We ran optB88-vdW on OsSb₂ [Pnnm, orthorhombic] (uniaxially strained by +2% along [100]) and found that its harmonic average of the effective mass of holes over crystal directions is 0.504 mₑ, its energy relative to the unstrained structure is 5.156 meV per atom and its uniaxial stress σ (positive in tension) is 3.606 GPa.

When a sheet of As2Te3 (+2.4% biaxial strain in its plane) is calculated with GLLB-SC, the calculated bandgap is 0.77 eV.

When AuCuO4 [Amm2] (at 1 GPa) is calculated with PBE+D3(BJ), the electronic density of states near the Fermi level (within about 0.2 eV) is 0.624 states/eV per atom.

When a sheet of SnSSe (+3% biaxial strain in its plane) is calculated with PET-MAD-S 1.6 (machine-learned potential), the energy relative to the unstrained structure is 19.60 meV per atom and the mean normal membrane stress (tension positive) is 2.413 N/m.

When Li2MnCl4 [Fmmm] (+3% biaxial strain in the (001) plane) is calculated with MACE-MPA-0 (machine-learned potential), the average volume per atom is 20.9 Å³/atom.

When Hf₂WN₃ [Immm, orthorhombic] (P = 12 GPa) is calculated with revPBE, the electronic density of states near the Fermi level (within about 0.2 eV) is 0.344 states/eV per atom.

When Sr₂AlTaO₆ [C2/m, monoclinic] is calculated with DFT-PBEsol, the average volume per atom is 11.8 Å³/atom.

When ScTaN2 (P63/mmc) is measured, a = 3.053, c = 10.569 Å (ScMN2-type (inverse MAX phase), powder X-ray diffraction). When ScTaN₂ [P6₃/mmc, hexagonal] is calculated with DFT-PBE, the unit-cell edge length a is 3.072 Å, the cell length c is 10.61 Å, the ρ is 9.727 g cm⁻³, the mean nearest-neighbour distance is 2.212 Å, the shortest bond length from Sc to its first coordination sphere is 2.210 Å and the longest Sc–X distance (X = first-shell neighbor) is 2.210 Å.

When Ti₈Si₇Ge [P2/m, monoclinic] (uniaxially strained by -1.2% along [100]) is calculated with vdW-DF-C09, the electronic density of states near the Fermi level (within about 0.4 eV) is 0.593 states/eV per atom.

We ran DFT (LDA) on Cu₂SbI [P3m1, trigonal] (cell parameters taken from Cu₂SbBr) and found that its electronic density of states near the Fermi level (within about 0.4 eV) is 0.396 states/eV per atom.

In experiments on Co2MnSi (Fm-3m), the volume is 11.09 Å³/atom (diffraction). When Heusler Co₂MnSi [Fm3̄m, cubic] is calculated with MACE-MPA-0 (machine-learned potential), the average volume per atom is 11.0 Å³/atom.

When NaBiZr₂O₆ [R3, rhombohedral] is calculated with MACE-MPA-0 (machine-learned potential), the average volume per atom is 14.2 Å³/atom.

We ran DFT-PBE on ZnSiPAs [R3m, rhombohedral] (ε_biax = -3% in the (0001) plane) and found that its strain component in the direction normal to (0001) is 1.655 %.

We ran DFT-PBEsol on a 2D form of NiPtO₄ (under an in-plane biaxial strain of +1%) and found that its energy relative to the unstrained structure is 2.354 meV per atom and its mean normal membrane stress (tension positive) is 1.711 N/m.

When BaTiTe₂H₂ [Pmm2, orthorhombic] (ε_biax = +2.25% in the (100) plane) is calculated with DFT-PBE, the longest H–X distance (X = first-shell neighbor) is 2.045 Å and the strain component in the direction normal to (100) is -1.039 %.

When CuAlTe₂ [P3m1, trigonal] is calculated with SevenNet-0 (machine-learned potential), the lowest zone-centre optic mode frequency (negative when imaginary) is 47.52 cm-1.

When AgBSi [P6₃/mmc, hexagonal] is calculated with TPSS, the electronic density of states near the Fermi level (within about 0.2 eV) is 0.144 states/eV per atom.

Experiment gives Ga4InN5 (alloy, P63mc) a band gap of 2.66 eV (film, 45 nm, band-edge photoluminescence peak). When Ga₄InN₅ [R3̄m, rhombohedral] (ε_biax = +1% in the (0001) plane) is calculated with DFT-r2SCAN, the calculated E_g (direct) is 1.418 eV.

We ran DFT-PBE on MgAl₃ [Cmmm, orthorhombic] (ε_biax = +1.5% in the (001) plane) (remark: doubtful) and found that its energy relative to the unstrained structure is 2.484 meV per atom.

We ran DFT-PBEsol on Hf3Si3N8 [R3] (on the lattice of Ge3Si3N8) and found that its mean nearest-neighbour distance is 1.838 Å and its mean bond length between the Hf site and its 4 nearest neighbours is 2.016 Å.

We ran WC on NaCuO [P4/mmm, tetragonal] and found that its formation energy per atom is -0.93 eV/atom.

When TiMo [C2/m] is calculated with LAK, the electronic density of states near the Fermi level (within about 0.2 eV) is 1.006 states/eV per atom and the average Fermi velocity is 3.590 10⁵ m/s.

When NbPCl [R3m, rhombohedral] is calculated with DFT (LDA), the formation energy per atom is -0.83 eV/atom.

We ran DFT-PBE on a 2D form of Sb₂Se₂Te (uniaxial strain of +0.75% in the sheet plane, transverse to the shortest primitive vector) and found that its E_vac − E_VBM is 5.54 eV.

We ran DFT-PBE on RbCd2AsS [I-4m2] and found that its formation energy per atom is -0.48 eV/atom.

When GaAl3O6 [Pm] (+2.4% biaxial strain in the (001) plane) is calculated with DFT-PBEsol, the unit-cell edge length a is 5.421 Å, the b-axis length is 3.129 Å, the cell length c is 6.037 Å, the ρ is 4.191 g cm⁻³, the mean nearest-neighbour distance is 1.899 Å and the shortest bond length from O to its first coordination sphere is 1.769 Å.

When MgSn5O6 [Cm] (at 9 GPa) is calculated with SCAN (remark: doubtful: the gap is so narrow that the bands may be crossed or inverted), the calculated bandgap is 0.12 eV.

We ran DFT-PBE on GaAlTeO₆ [P4̄2₁m, tetragonal] and found that its unit-cell edge length a is 4.567 Å, its cell length c is 8.974 Å, its ρ is 5.682 g cm⁻³ and its mean nearest-neighbour distance is 1.933 Å.

When Pb₂CdSe₃ [P3̄m1, trigonal] is calculated with MACE-MPA-0 (machine-learned potential), the polycrystalline shear modulus in the Voigt-Reuss-Hill approximation is 18.13 GPa, the modulus of elasticity (Hill average) is 48.32 GPa, the single-crystal elastic constant C11 is 69.08 GPa, the single-crystal elastic constant C12 is 38.31 GPa, the single-crystal elastic constant C13 is 36.86 GPa and the single-crystal elastic constant C33 is 70.87 GPa.

When In₆GaAs₇ [R3m, rhombohedral] (ε_biax = +1% in the (0001) plane) is calculated with DFT-PBE (remark: doubtful: the gap is so narrow that the bands may be crossed or inverted), the calculated bandgap is 0.02 eV.

When Ga₄TeSeS₂ [P3m1, trigonal] is calculated with SevenNet-0+D3(BJ) (machine-learned potential), the average volume per atom is 24.1 Å³/atom.

When CO2 [P3121] is calculated with DFT-PBE (remark: doubtful), the calculated E_g (direct) is 6.280 eV.